Calculated properties

According to PBEsol, trigonal Ag2NiAl (P3m1) (pressurized to 2.5 GPa) has a volume of 14.4 Å³/atom.
According to LDA, ZrReS2Te2 (P-6m2) has a volume of 21.9 Å³/atom.
According to PET-OMat-S (machine-learned potential), delafossite CuAlO2 (R-3m) (+1.6% biaxial strain in the (0001) plane) has a volume of 10.5 Å³/atom. As measured, unstrained CuAlO2 (R-3m) has a volume of 10.04 Å³/atom (diffraction).
At the PBE level, ZnTe (F-43m) (+2% biaxial strain in the (001) plane) shows a volume of 30.3 Å³/atom. In the lab, unstrained ZnTe (F-43m) shows a volume of 28.08 Å³/atom (diffraction).
According to r2SCAN+rVV10, rhombohedral Sn3Si7 (R3m) has a volume of 24.1 Å³/atom.
According to LDA, CsCl-type CsAu has a volume of 31.0 Å³/atom. Experiment gives it a volume of 38.71 Å³/atom (diffraction).
According to r2SCAN, orthorhombic InPO4 (Pnma) (+2.4% [010] uniaxial strain) has a volume of 12.6 Å³/atom. Measurements on unstrained InPO4 (Cmcm) find a volume of 11.75 Å³/atom (diffraction).
At the PBEsol level, rhombohedral Ga5PAs4 (R3m) shows a volume of 22.1 Å³/atom.
At the LDA level, Ge4SSeTe2 (Pm) (-1% biaxial strain in the (001) plane) shows a volume of 23.9 Å³/atom.
According to PBE+D3(BJ), monoclinic MoCrO5S (Pm) (ε_biax = -1.5% in the (001) plane) has a volume of 16.8 Å³/atom.
At the MACE-MPA-0 (machine-learned potential) level, trigonal MgCdHgSe3 (P3m1) (ε_biax = +1.6% in the (11-20) plane) shows a volume of 30.0 Å³/atom.
According to MACE-MPA-0 (machine-learned potential), rhombohedral TiCr3O6 (R3) (+1% [1-100] uniaxial strain) has a volume of 10.7 Å³/atom.
According to LDA, orthorhombic Co3Cu2 (Immm) (+1.6% [100] uniaxial strain) has a volume of 10.4 Å³/atom.
According to PBEsol, wurtzite-derived Zn3WN4 (ε_biax = -1.2% in the (100) plane) has a volume of 12.0 Å³/atom.
According to GFN1-xTB (tight binding), In6P4SbAs (Cm) has a volume of 27.8 Å³/atom.
At the PBE+U level, CoZnCrO4 (Imma) shows a volume of 10.3 Å³/atom.
At the PBEsol level, orthorhombic V2HfTa2C5 (Immm) (ε_biax = +0.8% in the (010) plane) shows a volume of 10.6 Å³/atom.
According to PBE+D3(BJ), orthorhombic Cu2WS2Se2 (Fmm2) has a volume of 21.6 Å³/atom.
According to r2SCAN, Pb2ZrSnO6 (Pmm2) has a volume of 14.2 Å³/atom.
At the PET-OMAD-S (machine-learned potential) level, wurtzite ZnS (P63mc) (+1.5% uniaxial strain along [1-100]) shows a volume of 19.4 Å³/atom. As measured, unstrained ZnS (P63mc) has a volume of 19.81 Å³/atom (diffraction).
At the CHGNet 0.3.0 (machine-learned potential) level, ScInAl2As4 (P4/mmm) shows a volume of 21.2 Å³/atom.
At the PET-MAD-S 1.6+D3(BJ) (machine-learned potential) level, Cd3HgZn2Se6 (P3m1) (-0.75% biaxial strain in the (0001) plane) shows a volume of 26.2 Å³/atom.
According to PET-OMAD-S (machine-learned potential), rhombohedral PbCdSSe (R3m) has a volume of 23.8 Å³/atom.
According to PBEsol, orthorhombic NiSn (Pnma) has a volume of 16.2 Å³/atom. Experiment gives NiSn (P63/mmc) a volume of 18.18 Å³/atom (diffraction).